DFT results

- ZnNiO2 (space group P3m1, trigonal), temperature: 300: Boltzmann equation in PET-OMat, on a structure that the potential relaxed and DFT didn't mean LTC at 300 K (phonon Boltzmann equation, machine-learned force field) 7.46 W/(m·K), lattice thermal conductivity along the most conductive direction at 300 K from the Boltzmann transport equation with a machine-learned potential 7.86 W/(m·K), lattice thermal conductivity along the least conductive direction at 300 K (BTE, machine-learned potential) 6.66 W/(m·K), lattice thermal conductivity anisotropy ratio κ_max/κ_min at 300 K (BTE, machine-learned potential) 1.18, directionally averaged lattice thermal conductivity κ_L of the isotopically pure crystal at 300 K from the phonon BTE with an ML potential 7.62 W/(m·K), mean frequency-normalised phonon linewidth at 300 K from MLIP-based Boltzmann transport 3.00 %
- α-V2O5: r2SCAN+U static dielectric constant 16.0; vs experiment: static permittivity 13.84
- Ca2Mg3In (space group R-3m): r2SCAN meta-GGA average volume per atom 27.2 A^3/atom
- K2MnV2O7 (space group P-421m, tetragonal): HSE06 hybrid DFT theoretical smallest direct gap 3.29 eV
- NaGaGeSi2As2 (space group R3m): r2SCAN+rVV10 average volume per atom 22.1 A^3/atom
- RbTlIn2Se4 (space group P4/nbm, tetragonal), temperature: 600, bands: hse06, carriers: electrons, doping: 19: strained cells' levels (r2SCAN, without spin-orbit coupling) deformation potential Ξ of the conduction band 1.2 eV
- Rh2Te (space group Fm-3m): r2SCAN meta-GGA magnetic moment per atom 0.00 μ_B/atom
- ZnMoO4 (space group I-4, tetragonal): r2SCAN meta-GGA highest Γ-point phonon frequency without LO–TO splitting 1007 cm^-1, phonon frequency ω of the strongest Raman-active mode with 700 < ω < 1400 cm⁻¹ 1007 cm^-1, Raman efficiency of the most intense line between 700 and 1400 cm⁻¹ 210.8 10⁻⁹ per cm and steradian, integrated intensity of the strongest Raman peak between 700 and 1400 cm⁻¹ relative to the whole spectrum 54 %, combined scattering efficiency of all Raman peaks from 700 to 1400 cm⁻¹ (longitudinal optical phonons omitted) 288.9 10⁻⁹ per cm and steradian; vs experiment: ZnMoO4 (P2/c): highest zone-centre phonon 878 cm⁻¹ (powder, FT-Raman)
- Ag2Te2O7 (space group Imma, orthorhombic): r2SCAN meta-GGA density 6.87 g/cm^3, formation energy with respect to competing phases 1 meV/atom, cohesion energy 3.51 eV per atom, electronic DOS g(E_F) 0.09 per eV per atom
- Lu2PdSi3 (space group P63/mmc, hexagonal): r2SCAN meta-GGA average volume per atom 18.1 A^3/atom
- Ca2YC6 (space group C2/m, monoclinic), (131) face: r2SCAN meta-GGA work function 2.76 eV
- AcAlS3 (space group Pnma, orthorhombic): r2SCAN meta-GGA ΔH_f -1.89 eV per atom
- Rh8ZnGeSi2 (space group Pm), (001) surface: r2SCAN meta-GGA surface energy 1.95 J/m^2
- Sr4PdH3O3 (space group I4mm, tetragonal): r2SCAN+rVV10 magnetic moment per atom 0.00 μ_B/atom
- PtHgSb (space group F-43m, cubic): r2SCAN+rVV10 plasma frequency for light polarized along a 6.23 eV, unscreened plasma frequency along b 6.23 eV, ħω_p,c 6.23 eV, highest Drude plasma frequency along any direction 6.23 eV
- HfTaC2 (space group I41/amd, tetragonal): r2SCAN meta-GGA density 13.58 g/cm^3, formation energy with respect to competing phases 16 meV/atom, cohesion energy 8.31 eV per atom, electronic DOS g(E_F) 0.26 per eV per atom; vs experiment: Ta0.5Hf0.5C (alloy, rock salt, Fm-3m): density 13.6 g/cm³ (X-ray diffraction)